CuGe$_{2}$N$_{3}$ [No. 36] by HSE06 → calculated E$_{g}$ (direct) 2.66 eV, calculated E$_{g}$ (with SOC) 2.54 eV
Na$_{2}$TiN$_{2}$ [No. 15] by r2SCAN → calculated E$_{g}$ (direct) 2.30 eV
RaBa$_{3}$SrO(O$_{2}$)$_{4}$ [No. 129] by HSE06 → calculated E$_{g}$ (direct) 3.78 eV
In$_{2}$ThSe$_{3}$ [No. 12] by HSE06 → calculated E$_{g}$ (direct) 1.81 eV, calculated E$_{g}$ (with SOC) 1.61 eV
rhombohedral perovskite mercury titanate [No. 167] by HSE06 → calculated E$_{g}$ (direct) 2.79 eV
bismuth sesquioxide (Bi$_{2}$O$_{3}$) [No. 129] by HSE06 → calculated E$_{g}$ (direct) 1.37 eV; vs observed: Bi2O3 (β, tetragonal, P-421c): band gap 2.58 eV
Cs$_{2}$NiTe$_{3}$ [No. 63] by HSE06 → calculated E$_{g}$ (direct) 1.28 eV, calculated E$_{g}$ (with SOC) 1.21 eV
CsKMg$_{2}$F$_{6}$ [No. 63] by HSE06 → calculated E$_{g}$ (direct) 8.77 eV
Cs$_{3}$K(TeO$_{3}$)$_{2}$ [No. 150] by HSE06 → calculated E$_{g}$ (direct) 4.86 eV
indium(II) telluride (InTe) [No. 10] by HSE06 → calculated E$_{g}$ (direct) 1.50 eV, calculated E$_{g}$ (with SOC) 1.39 eV; vs observed: InTe (I4/mcm): band gap 0.22 eV (polycrystal, optical absorption); InTe (tetragonal TlSe-type, I4/mcm): band gap 0.4 eV (77 K, scanning tunnelling spectroscopy)
HgCdZn(SH)S$_{2}$Cl [No. 11] by HSE06+D3 → calculated E$_{g}$ (direct) 2.47 eV, calculated E$_{g}$ (with SOC) 2.46 eV, calculated density 4.88 g/cc, formation energy with respect to competing phases 43 meV per atom
ThSiPO$_{2}$N$_{3}$ [No. 14] by HSE06 → calculated E$_{g}$ (direct) 5.00 eV